First-principles data

1. Li2AuGa in F-43m, No. 216: LDA mean atomic volume 14 A^3/atom [lab value: volume = 14.81 Å³/atom (diffraction)]
2. rock-salt NaF in Fm-3m, No. 225, +2% [111] uniaxial strain: GGA-PBEsol mean atomic volume 13 A^3/atom [lab value: unstrained NaF (Fm-3m): volume = 12.49 Å³/atom (341 K, diffraction)]
3. AuGaO2 in P6_3/mmc, No. 194: PET-OMAD-S (machine-learned potential) mean atomic volume 12 A^3/atom
4. ZrPdSi in F-43m: rev-vdW-DF2 mean atomic volume 19 A^3/atom